Ge2SSeTe2 (P2) by PBEsol → lowest photon energy hν with α ≥ 10 μm⁻¹ 1.497 eV, spectral reflectance at 589 nm 37.92 %, index of refraction at 589 nm 3.286, extinction coefficient k at 589 nm 1.675, index of refraction at 193 nm 1.511, extinction coefficient k at 193 nm 2.018
Ba2BiHgSb (Cmc2_1, orthorhombic), (001) plane strained biaxially by -1.5% by r2SCAN → lattice constant a 4.912 Å, lattice parameter b 18.42 Å, c 8.568 Å, mass density 6.907 g/cm3, average nearest-neighbor distance 3.188 Å, shortest Ba–neighbor distance in the first coordination shell 3.452 Å
TaW7 (C2/m, monoclinic), +1.6% strain along [100], no Poisson relaxation by EAM (force field) → strain energy 5.962 meV/atom, tension-positive uniaxial stress 7.286 GPa
Ca2SiTe4 (P2_1/m, monoclinic) by r2SCAN → formation energy -1.02 eV/atom
Cl6Cu2InTl (R-3, rhombohedral), uniaxial [11-20] strain of -1.5% by PBEsol → average volume per atom 26.9 Å^3/atom
YAlO2S (P4mm) by LDA → computed band gap 3.42 eV
C12H8N2Te4 (P-1, triclinic), at a pressure of 1 GPa by rVV10 → near-Fermi-level density of states (DOS, window half-width ≈ 0.4 eV) 0.099 states/eV per atom
β-Li3O4Ta, at a pressure of 5 GPa by MACE-MPA-0 (machine-learned potential) → average volume per atom 9.3 Å^3/atom [expt.: Li3O4Ta (C2/c) at ambient pressure: volume 9.43 Å³/atom (293 K, diffraction)]
BiO2 (P4_2/mnm, tetragonal), initial structure: Imma by MACE-MPA-0 (machine-learned potential) → formation energy -1.16 eV/atom
ordered PuSe0.25S0.75 (Pm-3m, cubic) by PBEsol+SOC → computed band gap 0.00 eV
Cu2InBTe4 (I-4) by HSE06 → computed band gap 1.57 eV
GeInRh2Y (P4/nmm, tetragonal) by PBEsol → near-Fermi-level density of states (DOS, window half-width ≈ 0.2 eV) 0.558 states/eV per atom
Ag4Cu4Ni (I4/mmm, tetragonal) by HSE06 → computed band gap 0.00 eV
CuFe3Ni3 (R3m) by mBEEF → magnetic moment per atom 1.48 Bohr magnetons per atom
AsFeO6Pb2 (Fm-3m, cubic) by HSE06 (remark: not the ground state) → computed band gap 1.75 eV
BMg2Pt4 (Cmmm, orthorhombic), (001) plane strained biaxially by -1% by PET-OMAD-S (machine-learned potential) → average volume per atom 14.5 Å^3/atom
Ge2HfN8Si3 (Cc, monoclinic) by GAM (remark: doubtful) → reciprocal of the direction-averaged inverse hole effective mass 1.904 m₀
ordered ZnSe0.2Te0.8 (Cm, monoclinic), uniaxial [001] strain of +1% by r2SCAN → computed minimum direct energy gap 1.583 eV
AuBr4Cl2CuRb2 (I4/mmm, tetragonal) by r2SCAN → average volume per atom 30.0 Å^3/atom
As2BaMn2O (P4/mmm, tetragonal), UUD spin structure by PBEsol → magnetic moment per atom 0.38 Bohr magnetons per atom
Hf2AuAg (Pmma) by PET-OMAD-S (machine-learned potential) → lowest optical-branch frequency at the BZ center (negative for an imaginary mode) 56.26 cm⁻¹
Se7TaY3 (Cmcm, orthorhombic) by MACE-MPA-0 (machine-learned potential) (remark: without LO-TO splitting) → top zone-centre optical mode 242 cm⁻¹
Pb2V (P6_222, hexagonal) by PBEsol (remark: not the ground state) → formation energy 0.53 eV/atom
LiO6Pb2Ti (R3, rhombohedral) by HSE06 (remark: doubtful: it includes the strain energy of another functional's geometry) → formation energy -1.68 eV/atom
SeSn2TaTe7V (Pm, monoclinic), at a pressure of 2 GPa by rev-vdW-DF2 → average volume per atom 27.1 Å^3/atom
AuRbS2 (Cmcm, orthorhombic) by LDA → conduction-band effective mass 0.57 m₀
Cl4I2TeTl2 (I4/m, tetragonal) by HSE06 → average volume per atom 35.3 Å^3/atom
Ce2Fe3Ge9La (Fmm2, orthorhombic), (001) plane strained biaxially by +0.5% by PBEsol → average volume per atom 17.9 Å^3/atom
NbZr3SnO10 (R3m) by SCAN+rVV10 (remark: doubtful: it includes the strain energy of another functional's geometry) → formation energy -3.18 eV/atom
ordered Cd0.4Zn0.6S0.6Te0.4 (R3m, rhombohedral) by MACE-MPA-0 (machine-learned potential) → average volume per atom 26.5 Å^3/atom
Ba2InOSr (P4/mmm, tetragonal) by HSEsol → computed band gap 0.00 eV
ordered Sn0.2Ge0.8Se (C2/m, monoclinic), uniaxial [100] strain of +1% by GAM → average volume per atom 26.7 Å^3/atom